First-principles data

formula  space group  case  experiment  theory  remark  result
Li2HgGeS3Se  Cm  -  -  OFR2  -  volume 21.6 Å³ per atom
Mg3Y4Sn  R-3m  -  -  MS-PBEl  -  volume 27.2 Å³ per atom
Sr2In6Ge  P-3m1  -  -  r2SCAN+SOC  -  volume 27.6 Å³ per atom
Cu4Zn2SiGeSe4Te4  Amm2  -  -  MACE-MPA-0 (machine-learned potential)  -  bulk modulus 51 GPa
K2Ca2SbBi  P4mm  -  -  BLYP  -  formation energy -0.88 eV per atom
Pb7SnS6Se2  P2/m  ε_biax = +3% in the (100) plane  -  DFT-r2SCAN  -  energy relative to the unstrained cell 15.10 meV/atom; mean in-plane stress, positive in tension 2.923 GPa
SrMgSi4  P6/mmm  -  -  DFT-r2SCAN  -  volume 19.5 Å³ per atom
MgZn5SeTe5  P3m1  -  -  PET-OMat-S (machine-learned potential)  -  volume 29.2 Å³ per atom
Sr3Pd3Ga2Sn  Ima2  -  -  DFT-PBEsol  -  formation energy -0.65 eV per atom
Si4CSn3  Pmm2  +2% biaxial strain in the (001) plane  -  DFT-r2SCAN  -  longest distance from Si to its first shell of neighbours 2.567 Å; strain normal to the (001) plane -1.727 %
ordered Mg0.5Zn0.5O  Pna21  -  -  DFT-PBEsol  -  energy relative to the Pm order -1.076 meV/atom
fcc Ar  -  at a pressure of 1.5 GPa  Ar (Fm-3m) at ambient pressure: band gap = 14.2 eV (exciton series limit in absorption and reflection)  HSE06+D3  -  calculated smallest direct gap 10.52 eV; hole mass (harmonic mean over directions) 2.110 m_e
VGe2  Pnma  -  -  DFT-HSE06  -  formation energy -0.13 eV per atom
RuPt3Al4  P4/mmm  -  -  DFT-PBEsol  -  density of states within about 0.2 eV of the Fermi level 0.271 states/eV per atom
Ru5Al6  Immm  -  -  BEEF-vdW  -  volume 14.6 Å³ per atom
TaZr3SnO10  R3m  -  -  DFT-r2SCAN  -  calculated band gap 0.00 eV
VWCN  P3m1  uniaxial strain ε = -1.6% along [1-100]  -  DFT-r2SCAN  -  density of states within about 0.2 eV of the Fermi level 0.537 states/eV per atom; energy relative to the unstrained cell 3.369 meV/atom; uniaxial stress, positive in tension -7.013 GPa
TiIr  P4/mmm  -0.8% uniaxial strain along [001]  unstrained TiIr (phase not stated): band gap = 0 eV (a metal, no gap)  DFT (LDA)  -  calculated band gap 0.00 eV
U2PtC2  I4/mmm  -  -  DFT (LDA)  -  formation energy -0.22 eV per atom
Cd2SnGeP2Sb2  C2  -  -  DFT-PBEsol  without LO-TO splitting  highest zone-center phonon 315 cm⁻¹
SrCa4MgSe6  C2/m  -  -  MS-PBEl  -  onset of strong absorption (10 per μm) 3.644 eV; reflectance at 589 nm 17.64 %; refractive index at 589 nm 2.448; extinction coefficient at 589 nm 0.000; refractive index at 193 nm 2.254; extinction coefficient at 193 nm 1.780
Ba2PdO2F2  I4/mmm  -  -  DFT-HSE06  doubtful  calculated band gap 0.46 eV
Hf2S3  C2/m  -  -  DFT-PBEsol  doubtful: two programs disagree under PBEsol  volume 19.0 Å³ per atom
Na2InBO4  I-4  -  -  SevenNet-l3i5 (machine-learned potential)  without LO-TO splitting  highest zone-center phonon 795 cm⁻¹